{"formula": "O8 Si1 Zr3", "sg": "I-42m, No. 121", "case": "in the Zr3GeO8 lattice", "xc": "r2SCAN", "calculated VBM–CBM gap [eV]": 4.45}
{"formula": "Br6 Cu1 Hf1 Li1", "sg": "R3, No. 146", "case": "+0.75% shear deformation between [1-100] and [0001]", "xc": "HSE06+D3(BJ)", "remark": "without LO-TO splitting", "highest Γ-point phonon frequency [1/cm]": 264}
{"formula": "thallium monofluoride", "sg": "P4/nmm, No. 129", "xc": "DD-PBE0+SOC", "calculated VBM–CBM gap [eV]": 3.96}
{"formula": "VMoC2", "sg": "R3m", "xc": "r2SCAN", "cell volume per atom [Å^3/atom]": 9.7}
{"formula": "Be1 Mg4 S1 Se4", "sg": "R3m, No. 160", "xc": "PET-OMat-S (machine-learned potential)", "remark": "without LO-TO splitting", "highest Γ-point phonon frequency [1/cm]": 517}
{"formula": "caesium silver indium chloride double perovskite", "sg": "Fm-3m, No. 225", "xc": "PET-OMAD-S (machine-learned potential)", "remark": "without LO-TO splitting", "highest Γ-point phonon frequency [1/cm]": 272, "observed": "highest zone-centre phonon = 298 cm⁻¹ (powder, Raman spectroscopy)"}
{"formula": "Ag1 Al1 Au2", "sg": "Immm, No. 71", "xc": "SevenNet-0 (machine-learned potential)", "cell volume per atom [Å^3/atom]": 17.2}
{"formula": "Mg2 N3 V1", "sg": "C2/c, No. 15", "xc": "r2SCAN", "me* [m0]": 1.05}
{"formula": "wurtz-kesterite Ag2ZnSiS4", "case": "under uniaxial strain of -3% in the [001] direction, other dimensions fixed", "xc": "PBEsol", "strain energy [meV/atom]": 5.802, "σ (uniaxial, tension positive) [GPa]": -3.077}
{"formula": "Ga1 Li1 Nb1 Rh1", "sg": "F-43m, No. 216", "xc": "r2SCAN", "E_form [eV atom⁻¹]": -0.59}
{"formula": "Ge1 O8 Si2 Sn1", "sg": "P2/m, No. 10", "xc": "PET-OMAD-S (machine-learned potential)", "shear modulus (VRH average) [GPa]": 142.4, "modulus of elasticity (Hill average) [GPa]": 358.2, "Poisson's ratio (Hill)": 0.257, "isotropic aggregate VP [km s⁻¹]": 8.814, "vt (polycrystal) [km s⁻¹]": 5.038, "θD from elastic constants [K]": 793.7}
{"formula": "Mg2 S4 Te1 Zn3", "sg": "R3m, No. 160", "xc": "PBEsol", "shear modulus (VRH average) [GPa]": 17.28, "modulus of elasticity (Hill average) [GPa]": 47.34, "c11 [GPa]": 94.41, "c12 [GPa]": 45.28, "c13 [GPa]": 37.51, "c33 [GPa]": 117.8}
{"formula": "Ni1 V1", "sg": "P21/m, No. 11", "case": "under uniaxial strain of +1.6% in the [010] direction, other dimensions fixed", "xc": "HSE12s", "remark": "without LO-TO splitting", "highest Γ-point phonon frequency [1/cm]": 288}
{"formula": "MgZn2SSe2", "sg": "I-4m2", "xc": "HSE06", "cell volume per atom [Å^3/atom]": 23.0}
{"formula": "Bi1 O5 Pb1 V1", "sg": "P-1, No. 2", "case": "uniaxially strained by -0.5% along [001]", "xc": "optB86b-vdW", "calculated direct band gap [eV]": 2.842}
{"formula": "Nb1 Ru4 Ti2 W1", "sg": "P4/mmm, No. 123", "xc": "rev-vdW-DF2", "density of states within about 0.2 eV of the Fermi energy [states/eV per atom]": 1.363}